DFT (r2SCAN) run on Cr2HfMn2Ti (space group Imm2) finished: volume = 15.0 Å³/atom
r2SCAN+U run on F4Fe2O (space group Amm2) finished: volume = 13.4 Å³/atom
DFT (r2SCAN) run on Sr7Al2Ti4V2As2O17 (space group I4/mmm) finished: volume = 13.1 Å³/atom
DFT (r2SCAN) run on N2OSc2V (space group P3m1) finished: volume = 10.7 Å³/atom
r2SCAN+U run on MnScThO5 (space group P21/c) finished: volume = 12.2 Å³/atom
DFT (r2SCAN) run on GaMn (space group P2_1) finished: volume = 14.9 Å³/atom
r2SCAN+rVV10 run on OsSe6 (space group P-3m1) finished: volume = 27.3 Å³/atom
DFT (r2SCAN) run on L12 MnPt3 (space group Pm-3m) finished: volume = 14.9 Å³/atom; vs expt.: volume 14.80 Å³/atom (diffraction)
DFT-PBEsol run on BeCo7Si3 (space group R3m) finished: volume = 10.0 Å³/atom
r2SCAN+U run on CuTiO3 (space group P-1) finished: volume = 10.6 Å³/atom
hybrid DFT (HSE06) run on Ac5Ge8 (space group C2/c) finished: volume = 28.0 Å³/atom
r2SCAN+U run on Cr2F11NaOW2 (space group C2) finished: volume = 13.7 Å³/atom
DFT (r2SCAN) run on Ca3NiSi6 (space group R-3m) finished: volume = 20.9 Å³/atom
hybrid DFT (HSE06) run on CuFeO2 (space group I-4m2) finished: volume = 14.3 Å³/atom; vs expt.: CuFeO2 (R-3m): volume 11.41 Å³/atom (diffraction)
r2SCAN+U run on CoF6Zn2 (space group Cmmm) finished: volume = 11.6 Å³/atom
r2SCAN+U+rVV10 run on BiF6Mn (space group P-1) finished: volume = 14.2 Å³/atom